DFT results

Li₂TaNbO₆ (lithium tantalum niobium oxide) in Amm2
functional: HSE06
calculated band gap: 4.87 eV

zinc-blende BeS in F-43m
functional: PBE
Poisson's ratio (Hill average): 0.212
longitudinal speed of sound in a polycrystal: 8.783 km/s
transverse speed of sound in a polycrystal: 5.310 km/s
elastic Debye temperature: 716.6 K

ordered Si₀.₅Ge₀.₅ in Ama2, under uniaxial strain of +1.6% in the [100] direction
functional: GFN1-xTB (tight binding)
energy relative to the unstrained cell: 1.882 meV/atom
uniaxial stress, positive in tension: 1.627 GPa

Ba₃CoVO₇ (barium cobalt vanadium oxide) in Aea2
functional: PBE+U
energy of formation: -2.60 eV/atom

Li₂GaBC₂ in P6̄m2
functional: PBEsol
volume: 10.1 Å³/atom

FePd intermetallic in P6₃/mmc
functional: SevenNet-l3i5 (machine-learned potential)
volume: 14.1 Å³/atom

CrPS₄, sheet
functional: PBEsol
lattice constant a: 7.168 Å
lattice constant b: 10.79 Å
mean distance to the nearest neighbour: 2.107 Å
height between the outermost atoms: 3.627 Å

ordered GaSe₀.₂₅S₀.₇₅, sheet, uniaxial strain of -0.8% in the sheet plane, transverse to the shortest primitive vector
functional: PBEsol
mean electron mass: 0.23 m_e

ordered HgSe₀.₂₅Te₀.₇₅ in R3m, -4.5% equibiaxial strain in (0001)
functional: Stillinger-Weber (force field)
energy relative to the unstrained cell: 29.43 meV/atom
mean in-plane stress, positive in tension: -3.122 GPa

ordered Sn₀.₂₅Si₀.₇₅ in Pmn2₁, lattice fixed to that of GeSi₃
functional: SevenNet-0 (machine-learned potential)
remark: without LO-TO splitting
top optical phonon: 494 cm-1

Ca₂SbH in P6̄m2, under 6 GPa
functional: LDA
hole mass (harmonic mean over directions): 0.894 m_e

InAlPSb in Pmm2
functional: GW (G₀W₀@PBE)
calculated smallest direct gap: 0.524 eV

PtFe intermetallic in R3̄m
functional: PBE
volume: 14.1 Å³/atom
measured: PtFe (P4/mmm): volume = 13.80 Å³/atom (diffraction)

Co₂NiCu intermetallic in Cm
functional: r2SCAN
density of states within about 0.2 eV of the Fermi level: 0.909 states/eV per atom
mean Fermi velocity: 2.993 10⁵ m/s
spin polarisation near the Fermi level: -68.30 %
largest spin moment on one atom: 1.956 μB

rhombohedral BiFeO₃, +3.6% equibiaxial strain in (0001)
functional: PBE
calculated smallest direct gap: 0.962 eV

columbite TiO₂, -0.75% equibiaxial strain in (100)
functional: GFN1-xTB (tight binding)
hole mass (harmonic mean over directions): 1.036 m_e
energy relative to the unstrained cell: 1.034 meV/atom
mean in-plane stress, positive in tension: -2.438 GPa
measured: unstrained TiO2 (anatase, I41/amd): hole mass = 0.8 m_e (298 K)

Al₂O₃ (aluminum oxide) in R3m, under uniaxial strain of +2.4% in the [0001] direction
functional: PBEsol
volume: 9.2 Å³/atom
measured: unstrained Al2O3 (R-3c): volume = 8.49 Å³/atom (298 K, diffraction)

21R-SiC, +1.6% equibiaxial strain in (0001)
functional: PBE
calculated smallest direct gap: 2.920 eV
measured: unstrained SiC (3C, F-43m): smallest direct gap = 6.0 eV (298 K)

RbCrOF₃ in Pbam
functional: PBE+U
volume: 16.8 Å³/atom

ordered Ge₀.₅Si₀.₅O₂ in Cmmm, under uniaxial strain of +3% in the [010] direction
functional: r2SCAN0
calculated band gap: 6.11 eV

GaAl₂P₃ (gallium aluminum phosphide) in P3m1, -0.5% equibiaxial strain in (112̄0)
functional: PBEsol
strain normal to the (11-20) plane: 0.317 %

ordered Mg₀.₅Zn₀.₅O in P4mm, under uniaxial strain of +1.5% in the [001] direction, other dimensions fixed
functional: HSE06@PBE
calculated band gap: 3.63 eV
measured: Mg0.5Zn0.5O (alloy): band gap = 4.5 eV (film)

full-Heusler MnRh₂Ge
functional: PBE
density: 9.877 g/cm³
mean distance to the nearest neighbour: 2.631 Å
lattice constant a: 6.075 Å
mean distance from the Rh site to its 8 nearest neighbours: 2.631 Å
measured: a = 6.03 Å (L2_1 Heusler)

ordered Hf₀.₅Zr₀.₅O₂ in R3̄m
functional: PBEsol
volume: 10.7 Å³/atom

TaPt₃ intermetallic in Pm3̄m
functional: LDA
volume: 15.1 Å³/atom
measured: TaPt3 (Pmmn): volume = 15.39 Å³/atom (diffraction)

ordered CdS₀.₅Te₀.₅ in R3̄m
functional: PBE
density of states within about 0.2 eV of the Fermi level: 0.244 states/eV per atom
mean Fermi velocity: 5.344 10⁵ m/s

FeGa₂Te₄ (iron gallium telluride) in P4̄2m, under 6 GPa
functional: PBE
lattice constant a: 5.733 Å
lattice constant c: 5.773 Å
density: 6.175 g/cm³
mean distance to the nearest neighbour: 2.551 Å
shortest distance from Te to its first shell of neighbours: 2.527 Å
longest distance from Te to its first shell of neighbours: 2.611 Å

La₂TiO₅ (lanthanum titanium oxide) in Pnma, -1% equibiaxial strain in (010)
functional: SevenNet-0 (machine-learned potential)
energy relative to the unstrained cell: 1.637 meV/atom
mean in-plane stress, positive in tension: -1.686 GPa

zinc-blende SnTe
functional: PET-OMAD-S (machine-learned potential)
volume: 44.3 Å³/atom
measured: SnTe (Fm-3m): volume = 31.11 Å³/atom (diffraction)

Ba₃Al₂SnO₈ (barium aluminum tin oxide) in Cm
functional: rigid-ion Morse (force field)
volume: 13.6 Å³/atom

ordered CdS₀.₅Se₀.₅ in R3̄m
functional: PW91+SOC
remark: doubtful
density of states within about 0.2 eV of the Fermi level: 0.110 states/eV per atom

RhCo₃Ni₄Al₈ intermetallic in P4/mmm
functional: LDA
energy of formation: -0.73 eV/atom